Calculated properties

1. PrMo2Si2C [P4/mmm]: PBE average volume per atom 16 A^3/atom [experimental value: volume 16.01 Å³/atom (295 K, diffraction)]
2. Nb5Ga3 [I4/mcm]: r2SCAN E_f -0.4 eV atom⁻¹ [experimental value: formation enthalpy -212 kJ/mol (powder, high-temperature direct synthesis calorimetry)]
3. LiBO2 [P21/c]: evGW0 calculated band gap 9.6 eV [experimental value: optical gap 7.56 eV (vacuum-UV transmission cutoff)]
4. half-Heusler ZrIrSb: r2SCAN+D3 E_f -1.1 eV atom⁻¹
5. wurtzite InP [P63mc]: r2SCAN average volume per atom 26 A^3/atom [experimental value: InP (F-43m): volume 25.03 Å³/atom (diffraction)]
6. NaSrFeRhO6 [R3]: r2SCAN+U magnetic moment 0.0 μB/atom
7. Zr2Ta3Si4 [P21/c]: r2SCAN E_f -0.9 eV atom⁻¹
8. SiO2 [Pmc21]: r2SCAN magnetic moment 0.0 μB/atom
9. SrAl2S4 [Cccm]: PBE calculated band gap 3.9 eV
10. Tl4CrMoCl8 [P4mm]: r2SCAN+U+rVV10 calculated band gap 2.2 eV
11. Sr4FeO5 [Pmmn]: r2SCAN+U E_f -2.7 eV atom⁻¹
12. ScAgGe [P-62m]: r2SCAN G-modulus 60 GPa, tensile modulus 151 GPa
13. cubic SrF2 [Fm-3m]: r2SCAN+rVV10 crystallographic density Dx 4.36 g/cm3, E_compound − E_competing phases -860 meV/atom, cohesive energy Ec 5.52 eV atom⁻¹ [experimental value: density 4.24 g/cm³ (293 K), cohesive energy 5.28 eV per atom (heats of formation)]
14. Cs2CdGe [P63/mmc]: r2SCAN E_f -0.1 eV atom⁻¹
15. MnAlO(PO4) [C2/m]: r2SCAN E_f -2.6 eV atom⁻¹
16. TlCuS [Pnma]: HSE06 calculated Eg^dir 1.10 eV, calculated Eg^SOC 0.39 eV
17. MnAl2O5 [C2/m]: r2SCAN+U (remark: the magnetic order is undecided) largest site-resolved magnetic moment 2.65 μ_B, magnetic polarization J 0.45 T, energy of the lowest non-ferromagnetic order relative to the ferromagnetic state 0.0 meV per magnetic atom
18. Ca2CdPb [Fm-3m]: PBE crystallographic density Dx 5.62 g/cm3, E_compound − E_competing phases -40 meV/atom, cohesive energy Ec 2.39 eV atom⁻¹, Fermi-level density of states 0.20 per eV per atom
19. NaCuS [Fddd]: HSE06 calculated Eg^dir 3.07 eV
20. Cs3Sb [P63/m]: r2SCAN+rVV10 crystallographic density Dx 3.70 g/cm3, cohesive energy Ec 1.79 eV atom⁻¹, Fermi-level density of states 0.132 per eV per atom [experimental value: Cs3Sb (cubic): density 4.4 g/cm³]
21. UPtAs [P63/mmc]: BEEF-vdW E_f -0.8 eV atom⁻¹
22. ZrCCl8 [P-1], without spin polarization: r2SCAN+rVV10 calculated Eg^dir 4.01 eV
23. Th3Pt3As4 [Imm2]: r2SCAN+rVV10 average volume per atom 22 A^3/atom
24. aragonite CaCO3: HSE06 calculated Eg^dir 6.22 eV
25. braggite PdPt3S4: HSE06 calculated band gap 0.9 eV
26. Li2SrMgF6 [R3]: HSE06 magnetic moment 0.0 μB/atom
27. CaPd2Tl [P63/mmc]: PBE calculated band gap 0.0 eV
28. Zr4IrSi4 [C2/m], compare: mixture: LDA LDA equilibrium volume 16.50 A^3/atom, LDA formation energy -1.065 eV atom⁻¹
29. Cs3LiS2 [P21/m]: r2SCAN crystallographic density Dx 3.68 g/cm3, E_compound − E_competing phases 37 meV/atom, cohesive energy Ec 2.86 eV atom⁻¹
30. Cs2AgBSe4 [Pc]: r2SCAN+rVV10 E_f -0.7 eV atom⁻¹
31. Li5Fe2N4 [C2]: r2SCAN+rVV10 magnetic moment 0.1 μB/atom
32. Ca3Lu4O9 [C2/m]: r2SCAN calculated band gap 3.6 eV